We ran r2SCAN+D3(BJ) on triclinic C14H12N2S4 in P-1 and found that its E_form is -0.01 eV per atom.
Experiment gives CdTe (cubic, F-43m) a bulk modulus of 42.4 GPa (298 K). When hexagonal CdTe is calculated with PET-MAD-S 1.6 (machine-learned potential), the compression modulus is 38 GPa.
We ran BEEF-vdW on orthorhombic TaCuTe5 in Cmcm (remark: doubtful) and found that its electronic DOS in a window of about ±0.4 eV centered on the Fermi energy is 0.431 states/eV per atom.
When trigonal Ga3TiSn2N2 in P3m1 (at the lattice parameters of Sc3TiSn2N2) is calculated with DFT-PBEsol, the electronic DOS in a window of about ±0.2 eV centered on the Fermi energy is 0.335 states/eV per atom.
We ran DFT-PBEsol on rhombohedral PdCu in R-3m and found that its electronic DOS in a window of about ±0.2 eV centered on the Fermi energy is 0.474 states/eV per atom and its mean carrier speed at the Fermi energy is 6.335 10⁵ m/s.
When tetragonal Cs2KHfOF5 in I4mm is calculated with DFT-PBEsol, the elastic tensor component C33 is 65.85 GPa, the elastic tensor component C44 is 14.55 GPa, the isotropic Poisson ratio (VRH) is 0.285, the longitudinal acoustic velocity (polycrystalline average) is 3.418 km s⁻¹, the transverse acoustic velocity v_T in polycrystalline form is 1.874 km s⁻¹ and the Debye temperature derived from elastic moduli is 230.8 K.
When orthorhombic ordered Al0.625Ga0.375N in C222 (+1.5% [100] uniaxial strain) is calculated with hybrid DFT (HSE06), the volume per atom is 8.7 Å³ per atom.
We ran PBEsol+DMFT on Y2NiAl4Ge2 in I4/mmm and found that its highest long-lived on-site d-electron moment in the paramagnetic (PM) phase is 0.014 μ_B, its maximum instantaneous local moment of a d shell is 0.955 μ_B and its ratio of the quasiparticle effective mass to the band mass is 1.013.
We ran DFT (r2SCAN) on WPd8 in I4/mmm and found that its elastic tensor component C33 is 264.2 GPa, its elastic tensor component C44 is 101.1 GPa, its isotropic Poisson ratio (VRH) is 0.340, its longitudinal acoustic velocity (polycrystalline average) is 4.847 km s⁻¹, its transverse acoustic velocity v_T in polycrystalline form is 2.386 km s⁻¹ and its Debye temperature derived from elastic moduli is 324.5 K.
When Co2FeSi in Fm-3m (+1.8% shear strain between [001] and [110]) is calculated with DFT-PBEsol (remark: doubtful: the average over energy may be far from the value at the Fermi level itself, and can even change the other way), the electronic DOS in a window of about ±0.2 eV centered on the Fermi energy is 1.257 states/eV per atom.
We ran DFT (LDA) on hexagonal Nb4Ni3 in P6/mmm and found that its volume per atom is 14.0 Å³ per atom.
When BaCrF6 in Fm-3m (spins 120° spiral) is calculated with hybrid DFT (HSE06) (remark: doubtful), the calculated band-gap energy is 3.28 eV.
When monoclinic ordered MgGeP0.5Sb1.5 in C2 is calculated with hybrid DFT (HSE06), the E_form is -0.17 eV per atom.
We ran DFT (r2SCAN) on cubic NiAgAs in F-43m and found that its elastic tensor component C44 is 2.66 GPa, its isotropic Poisson ratio (VRH) is 0.471, its longitudinal acoustic velocity (polycrystalline average) is 3.969 km s⁻¹, its transverse acoustic velocity v_T in polycrystalline form is 0.927 km s⁻¹ and its Debye temperature derived from elastic moduli is 124.3 K.
When trigonal Zr4FeAl2O in P-3m1 is calculated with DFT (r2SCAN), the electronic DOS in a window of about ±0.2 eV centered on the Fermi energy is 0.619 states/eV per atom.
We ran rev-vdW-DF2 on orthorhombic Cu2MoSe4 in Aem2 (remark: doubtful: it relaxed to a cell whose proportions differ from the given one's by over 8%) and found that its E_form is -0.10 eV per atom.
In the lab, unstrained SiO2 (P3121) shows a volume of 12.56 Å³/atom (diffraction). When orthorhombic SiO2 in P212121 (under biaxial strain of -1% in the (010) plane) is calculated with DFT-PBEsol, the volume per atom is 14.6 Å³ per atom.
When YHf2Al4 in I4/mmm (+1.6% biaxial strain in the (001) plane, other dimensions held) is calculated with DFT (LDA), the calculated band-gap energy is 0.00 eV.
When orthorhombic Cs2Ag2HfS4 in C222 is calculated with hybrid DFT (HSE06), the crystallographic density D_x is 4.841 g/cm3, the mean NN distance is 2.715 Å, the cell length a is 6.203 Å, the lattice constant b is 14.11 Å, the cell length c is 6.180 Å and the average Ag-site bond length (4 nearest neighbors) is 2.613 Å.
When rhombohedral Sr4N2FCl in R-3m is calculated with DFT (r2SCAN), the CBM effective mass is 0.39 m_e.
In experiments on unstrained MnMoO4 (C2/m), the volume is 14.23 Å³/atom (diffraction). When wolframite-type MnMoO4 in P2/c (-0.75% biaxial strain in the (001) plane) is calculated with MACE-MPA-0 (machine-learned potential), the volume per atom is 12.0 Å³ per atom.
We ran hybrid DFT (HSE06) on Cd2Zn3Se5 in I-4m2 (+3.6% biaxial strain in the (001) plane) and found that its cell length a is 4.288 Å, its cell length c is 28.28 Å, its crystallographic density D_x is 5.212 g/cm3, its mean NN distance is 2.555 Å, its shortest Zn–neighbor distance in the first coordination shell is 2.512 Å and its maximum distance from Zn to its first-shell neighbors is 2.515 Å.
When monoclinic LaY2Co4Ga2 in C2/m (+1.5% [001] uniaxial strain) is calculated with GAM, the calculated band-gap energy is 0.00 eV.
We ran DFT (r2SCAN) on rhombohedral CaBiO3 in R-3 and found that its volume per atom is 15.1 Å³ per atom.